{"formula": "hexagonal close-packed aluminium", "case": "initially HCP", "measured": "Al (Fm-3m): volume 16.41 Å³/atom (diffraction)", "xc": "MACE-MPA-0 (machine-learned potential)", "average volume per atom [Å³ per atom]": 16.5}
{"formula": "Sn2SeO3", "sg": "R-3m", "xc": "WC", "average volume per atom [Å³ per atom]": 17.3}
{"formula": "CaNi2P2", "sg": "I4/mmm", "case": "+1.2% [001] uniaxial strain", "xc": "DFT (PBE)", "average volume per atom [Å³ per atom]": 14.4}
{"formula": "CuW3", "sg": "Fm-3m", "xc": "LAK", "average volume per atom [Å³ per atom]": 15.4}
{"formula": "HfTi4S3Se7", "sg": "P3m1", "case": "(0001)-plane biaxial strain: -1.2%", "xc": "r²SCAN+D3(BJ)", "average volume per atom [Å³ per atom]": 21.3}
{"formula": "SrSc2HfO6", "sg": "P4/mmm", "case": "at 3 GPa", "xc": "BLYP", "average volume per atom [Å³ per atom]": 13.0}
{"formula": "InGa3Al4N8", "sg": "Pm", "xc": "PET-MAD-S 1.6 (machine-learned potential)", "average volume per atom [Å³ per atom]": 11.4}
{"formula": "ZrCl4", "sg": "P2/c", "case": "-3.6% biaxial strain in the (001) plane", "measured": "unstrained ZrCl4 (P2/c): volume 27.82 Å³/atom (diffraction)", "xc": "PBE+D3(BJ)", "average volume per atom [Å³ per atom]": 26.4}
{"formula": "Na2PdC2", "sg": "P-3m1", "xc": "DFT (PBE)", "average volume per atom [Å³ per atom]": 18.5}
{"formula": "orthorhombic iron disulphide", "case": "-1.6% [001] uniaxial strain", "measured": "unstrained FeS2 (Pnnm): volume 13.61 Å³/atom (diffraction)", "xc": "PET-MAD-S 1.6+D3(BJ) (machine-learned potential)", "average volume per atom [Å³ per atom]": 13.1}
{"formula": "MoWO6", "sg": "P4mm", "case": "(001)-plane biaxial strain: +1.5%", "xc": "LAK", "average volume per atom [Å³ per atom]": 14.5}
{"formula": "Sb3B5N8", "sg": "P3m1", "xc": "PBE+D3(BJ)", "average volume per atom [Å³ per atom]": 11.6}